Be2Ge2P3Bi in C2
functional: r2SCAN+rVV10+SOC
V/N: 19.5 A^3/atom

Ti3WCo2 in P4/mmm
functional: MS-B86bl
V/N: 14.0 A^3/atom

GaAl<sub>5</sub>P<sub>5</sub>Sb in P3m1, #156
functional: PBEsol
bulk modulus: 77 GPa

NaIn3P2Te2 in P-4m2
functional: r2SCAN
electron effective mass m*: 0.12 m₀

ordered Pt<sub>3</sub>Si<sub>1.5</sub>Ge<sub>0.5</sub> in C2/m, #12
functional: PBEsol
computed band gap: 0.00 eV

Zr<sub>2</sub>N in I4<sub>1</sub>/amd, #141
functional: MS-PBEl
V/N: 16.4 A^3/atom

Ga<sub>4</sub>SiGe<sub>3</sub>Te<sub>4</sub> in Cm, #8
functional: PET-OMAD-S (machine-learned potential)
remark: doubtful: it includes the strain energy of another functional's geometry
formation energy: -0.20 eV/atom

Ag<sub>4</sub>TiTe<sub>3</sub>S in Cm, #8
functional: r2SCAN+rVV10+SOC
V/N: 26.8 A^3/atom

TaNbCr4C4N2 in Imm2
functional: PBEsol+DMFT
largest lasting magnetic moment of any d shell in the paramagnetic regime: 0.114 μB
max. d-shell μ<sub>inst</sub>: 1.866 μB
mass enhancement m*/m: 1.201

Au<sub>4</sub>Si in I-42m, #121
functional: LDA
density of states within about 0.2 eV of the Fermi energy: 0.127 states/eV per atom

wurtzite BeO in P63mc, -1% uniaxial strain along [11-20]
functional: PBEsol+D3(BJ)
computed band gap: 7.53 eV
expt.: unstrained BeO (wurtzite, P63mc): band gap = 10.6 eV

Mg<sub>2</sub>CdTeO<sub>6</sub> in R3, #146
functional: r2SCAN
cell length a: 5.274 angstrom
lattice constant c: 14.27 angstrom
ρ: 5.573 g/cm3
mean NN distance: 1.983 angstrom

K<sub>3</sub>AgCl<sub>4</sub> in Cmmm, #65
functional: optB88-vdW
bulk modulus: 29 GPa

NiAl<sub>3</sub> (nickel trialuminide) in Pmmm, #47
functional: PET-OMAD-S (machine-learned potential)
V/N: 13.8 A^3/atom

HfNbF<sub>6</sub> in Fm-3m, #225
functional: MACE-MPA-0 (machine-learned potential)
lowest zone-center optical phonon frequency (negative if imaginary): 52.62 cm^-1

MnCo<sub>2</sub>Sn<sub>4</sub> in R-3m, #166
functional: HSE06
remark: without LO-TO splitting
highest-frequency Γ mode without LO–TO splitting: 231 cm^-1

AgCu2AsSe4 in Pmn21, on the lattice of AgCu2AsS4
functional: PBEsol
lowest zone-center optical phonon frequency (negative if imaginary): -55.12 cm^-1

SiO2 in I41/amd, on the lattice of GeO2
functional: HSE06
computed minimum direct band gap: 5.954 eV
expt.: unstrained SiO2 (P42/mnm): optical gap = 8.75 eV (single crystal, 290 K, optical absorption threshold)

LiO (lithium peroxide) in Pnma, #62
functional: PET-OMAD-S (machine-learned potential)
energy relative to the C2/m phase: -4.53 meV atom⁻¹

Sn2GeSi in R3m
functional: PBEsol
formation energy: 0.09 eV/atom

Sc<sub>2</sub>Au<sub>3</sub>In<sub>2</sub> in R-3m, #166, constrained to the Sc<sub>2</sub>Rh<sub>3</sub>In<sub>2</sub> lattice
functional: PBEsol
density of states within about 0.2 eV of the Fermi energy: 0.546 states/eV per atom

NaAlSe2 in C2, +2.4% uniaxial strain along [010]
functional: r2SCAN
lowest zone-center optical phonon frequency (negative if imaginary): 49.50 cm^-1
relative permittivity ε<sub>r</sub> (electronic contribution, averaged over directions): 2.801
mean long-wavelength refractive index: 1.674

Ti<sub>4</sub>CoP in I422, #97
functional: PBEsol
remark: doubtful
electron-phonon resistivity at 300 K: 180.6 μΩ-cm

CuCNTe in P6<sub>3</sub>mc, #186
functional: PET-OMat-S (machine-learned potential)
lowest zone-center optical phonon frequency (negative if imaginary): 20.97 cm^-1
average κ<sub>L</sub> at 300 K: 4.083 W m⁻¹ K⁻¹
phonon thermal conductivity κ<sub>ph</sub> in the plane normal to c at 300 K: 3.405 W m⁻¹ K⁻¹
c-axis lattice thermal conductivity at 300 K: 5.438 W m⁻¹ K⁻¹
orientation-averaged phonon thermal conductivity at 300 K for isotopically pure material: 4.117 W m⁻¹ K⁻¹

BaMgAsBr in P4/nmm
functional: PBEsol
V/N: 28.3 A^3/atom

CoAlF6 in R-3, #148
functional: r2SCAN
remark: doubtful: the run may have ended in a false, metastable or unconverged electronic or spin state
lowest zone-center optical phonon frequency (negative if imaginary): -633.8 cm^-1

Zr<sub>2</sub>Nb<sub>2</sub>Zn in I4/mmm, #139
functional: SCAN
V/N: 19.0 A^3/atom

SiBiS<sub>3</sub> in P-31m, #162
functional: rVV10
bulk modulus: 30 GPa

MnFeS<sub>2</sub> in P-4m2, #115
functional: LDA
density of states within about 0.2 eV of the Fermi energy: 1.437 states/eV per atom
mean Fermi speed: 1.798 10⁵ m/s
near-E<sub>F</sub> spin polarization: -29.44 %
maximum spin magnetic moment on a single atom: 0.650 μB

ZnSiN<sub>2</sub> (zinc silicon nitride) in R3m, #160, biaxially strained by -1.5% in the (10-10) plane
functional: r2SCAN+D3(BJ)
lattice constant c: 15.26 angstrom
ρ: 4.962 g/cm3
mean NN distance: 1.759 angstrom
shortest bond length from Si to its first coordination sphere: 1.634 angstrom
first-shell Si bond distance (max.): 1.634 angstrom
perpendicular strain ε<sub>⊥</sub> along the (10-10) normal: 1.077 %

Ba2BiTaO6 in C2/m, +1% uniaxial strain along [001]
functional: r2SCAN
computed minimum direct band gap: 2.815 eV
expt.: Ba2BiTaO6 (R-3): band gap = 3.2 eV (film, 40 nm, optical absorption)

Sc<sub>4</sub>HfTaCo<sub>6</sub> in I4/mmm, #139
functional: SevenNet-0 (machine-learned potential)
Hill shear modulus: 26.33 GPa
Young's modulus E in the Hill approximation: 73.99 GPa
stiffness matrix element C11: 177.3 GPa
stiffness matrix element C12: 109.6 GPa
stiffness matrix element C13: 110.1 GPa
stiffness matrix element C33: 159.8 GPa